HSE06 predicts that AlCrV2O6 (R3) has a formation energy of -2.74 eV/atom.
r²SCAN predicts that chromium(III) oxychloride (Pmmn, #59) has a formation energy of -2.01 eV/atom. When CrOCl (Pmmn) is measured, the formation enthalpy is -139 kcal/mol.
PBEsol predicts that RbY3Zr2O9 (P21/m) has a formation energy of -3.35 eV/atom.
revTPSS gives Cu₂RuCl₅ (Cm, #8) a formation energy of -0.37 eV/atom.
r²SCAN+rVV10 gives GdSb₁₇As₆S₃₆ (Pm, #6) a formation energy of -0.34 eV/atom.
OFR2 gives W2Zn (Cmme) a formation energy of 0.11 eV/atom.
r²SCAN gives Mo3Pd25In4 (P4mm) a formation energy of -0.26 eV/atom.
r²SCAN+rVV10 predicts that Ba2CuO3 (Immm) has a formation energy of -2.25 eV/atom.
r²SCAN0 predicts that KZn₇Pd₇AuF₄₈ (R3, #146) has a formation energy of -1.88 eV/atom.
r²SCAN gives Sc₂Ti₂N₄H (Fd-3m, #227) a formation energy of -1.63 eV/atom.
r²SCAN gives B2 RuGa (Pm-3m, #221) a formation energy of -0.33 eV/atom. When it is measured, the formation enthalpy is -70.8 kJ/mol, or -0.367 eV per atom (give or take 0.024, by direct synthesis calorimetry).
r²SCAN gives HfAs₂O₅ (Pbcn, #60) a formation energy of -2.15 eV/atom.
r²SCAN+U+rVV10 predicts that Sr₂CuO₂I₂ (P4/mnc, #128) has a formation energy of -2.01 eV/atom.
PBEsol predicts that Ti₄C₃N (Pm-3m, #221) has a formation energy of -1.19 eV/atom.
r²SCAN gives Sc5Hf2Cd2B12 (P-3m1) a formation energy of -0.85 eV/atom.
r²SCAN+rVV10 predicts that Ba₂YO₃ (I4mm, #107) has a formation energy of -3.01 eV/atom.
r²SCAN gives Nb₂Co₃Rh₃ (Im-3m, #229) a formation energy of -0.28 eV/atom.
r²SCAN+D4 gives V₃SbTe₂ (Cmcm, #63) a formation energy of -0.49 eV/atom.
r²SCAN+rVV10 predicts that ThFe₂P₂ (Pnma, #62) has a formation energy of -0.85 eV/atom.
r²SCAN gives Ni2GaGe2 (P-3m1) a formation energy of -0.13 eV/atom.
r²SCAN gives Zr4W3Mo3Re2 (C2/m) a formation energy of -0.23 eV/atom.
r²SCAN gives K₂BaCaH₆ (P2₁/c, #14) a formation energy of -0.43 eV/atom.
HSE06 gives TiSi₃O₈ (P2, #3) a formation energy of -2.97 eV/atom.
r²SCAN+rVV10 predicts that LuPd (Cmcm, #63) has a formation energy of -0.94 eV/atom.
SCAN gives Sr2Ir3O9 (Cmcm) a formation energy of -1.59 eV/atom.
r²SCAN predicts that Ta₅Au₄C₃ (P-3m1, #164) has a formation energy of -0.46 eV/atom.
r²SCAN gives W₇Zn (Im-3m, #229) a formation energy of 0.18 eV/atom.
r²SCAN predicts that Y2Si3O3N4 (P21) has a formation energy of -2.36 eV/atom.
r²SCAN predicts that HfTi₄Ni₁₅ (P6₃/mmc, #194) has a formation energy of -0.46 eV/atom.
r²SCAN+rVV10 gives HgZn₁₃Ga₂Al₂S₁₆Cl₈ (P-4, #81) a formation energy of -1.09 eV/atom.
r²SCAN predicts that ThTaN3 (Cmcm) has a formation energy of -1.56 eV/atom.
r²SCAN+rVV10 gives MgBe3Te4 (P63mc) a formation energy of -0.55 eV/atom.